Crystal & Symmetry & Case & Theory & Remark & Result & measured \\
\hline
Cd2ZnS2Te & Cm & (010) surface, 6.2 Å film & BEEF-vdW & - & EA 4.12 eV & - \\
monoclinic Mg3GaAlN4 & Cc & neutral missing Mg atom (site 3 of 3), 36-atom cell & SCAN+rVV10 & doubtful & M_tot per cell 0.003 Bohr magnetons & - \\
hexagonal niobium diselenide & P63/mmc & - & r²SCAN+D3(BJ)-ATM+SOC & - & density of electronic states g(E) within roughly 0.4 eV on either side of the Fermi level 0.609 states/eV per atom & - \\
trigonal Ba5V5O14 & P-3m1 & - & BEEF-vdW & doubtful & ΔH_f -2.77 eV atom⁻¹ & - \\
monoclinic Rb2Cd2OSe2 & C2/m & - & HSE06 & - & calculated largest energy gap near the Fermi level 2.409 eV; calculated E_gap (HOMO-LUMO) 2.409 eV & - \\
cubic calcium metasilicate perovskite & Pm-3m & Rh dopant on a Si site, 1 in 8 & vdW-DF2 & - & calculated largest energy gap near the Fermi level 1.758 eV; calculated E_gap (HOMO-LUMO) 0.000 eV & - \\
orthorhombic Y3O4Cl & Cmcm & N dopant on an O site (site 1 of 3), 1 in 16 & HSE06 & - & calculated largest energy gap near the Fermi level 2.710 eV; calculated E_gap (HOMO-LUMO) 2.710 eV; M_tot per cell 1 Bohr magnetons; maximum spin magnetic moment on a single atom 0.733 Bohr magnetons & - \\
tetragonal InSn2Se4(1 1 0) slab & I-42d & 7.0 Å film & MS-B86bl & - & density of electronic states g(E) within roughly 0.2 eV on either side of the Fermi level 0.262 states/eV per atom & - \\
moncheite (platinum ditelluride) & - & - & LDA & - & density of electronic states g(E) within roughly 0.4 eV on either side of the Fermi level 0.417 states/eV per atom & - \\
tetragonal In2Ga3N5 & I-4m2 & O dopant on a N site (site 2 of 3), 1 in 25 & PBEsol & - & ΔE_sub -1.90 eV & - \\
monoclinic CdHgZn3Se5 & Cm & - & r²SCAN & - & median ħω of optical transitions 5.415 eV & - \\
triclinic sodium orthotitanate & P-1 & neutral missing Na atom (site 3 of 4), 36-atom cell, from the pure elements & r²SCAN & - & defect formation energy 4.37 eV & - \\
Ca2PtP & - & (010) film, about 9 Å thick (on the ordered crystal's own axes), with Y for the outermost Ca & PBEsol & - & average nearest-neighbor distance 2.647 angstrom; z_max − z_min of the atomic positions 6.075 angstrom; first-neighbor distance from a substitutional site to the film's host atoms 2.679 angstrom & - \\
Hf2Ta5MoC6 & P1 & neutral Mo-on-Hf antisite (site 2 of 2), 28-atom cell, from the pure elements & PBEsol & - & defect formation energy 1.81 eV & - \\
zircon-type LuVO4 & I41/amd & Na substituting for V, 1 in 6 & HSE06 & - & calculated largest energy gap near the Fermi level 2.158 eV; calculated E_gap (HOMO-LUMO) 2.158 eV; M_tot per cell 4 Bohr magnetons; maximum spin magnetic moment on a single atom 0.811 Bohr magnetons & undoped LuVO4 (I41/amd): band gap 3.79 eV (normal-incidence reflectance maximum) \\
tetragonal YPdAuAg & I-4m2 & - & SevenNet-0 (machine-learned potential) & doubtful: it relaxed to a cell whose proportions differ from the given one's by over 8%; without LO-TO splitting & highest optical phonon frequency at Γ 144 1/cm & - \\
orthorhombic Mg2MnSe3(1 0 0) slab & Imm2 & 6.3 Å film & HSE06 & not the ground state & E_surf 0.50 J/m2 & - \\
trigonal Zr4V2C3N3 & P3m1 & Ni dopant on a vanadium site (next to 3 C and 3 N), 1 in 6 & PBEsol & - & unit-cell edge length a 3.197 angstrom; c-axis lattice parameter 15.11 angstrom; average nearest-neighbor distance at the 6-coordinate dopant site 2.308 angstrom; volume change per atom 0.594 % & - \\
pyrochlore In2Ir2O7 & - & - & HSE06 & - & calculated bandgap 0.00 eV & - \\
Sc6SiSe3S2 & C2/m & (010) surface, 16.8 Å film & r²SCAN & - & electron work function 2.83 eV & - \\
orthorhombic Hg4ZnSe4Te & Imm2 & - & Stillinger-Weber (force field) & - & isotropic shear modulus μ (Hill approximation) 19.43 GPa; VRH Young's modulus 51.89 GPa; isotropic Poisson ratio (VRH) 0.336; polycrystalline longitudinal sound velocity 3.184 km s⁻¹; aggregate shear-wave velocity V_S 1.583 km s⁻¹; Debye temperature (elastic) 174.0 K & - \\
orthorhombic Mg4Ce2PtCu & Amm2 & - & PBEsol & - & atomic volume 21.6 Å3/atom & - \\
MnCu4S5 & I-4 & (100) surface, 4.0 Å film & vdW-DF2 & doubtful: it includes the strain energy of another functional's geometry & E_surf 0.57 J/m2 & - \\
tetragonal Mo5CuAl2 & P-4m2 & neutral Mo-on-Cu antisite, 32-atom cell, from the pure elements & MACE-MPA-0 (machine-learned potential) & - & defect formation energy -1.22 eV & - \\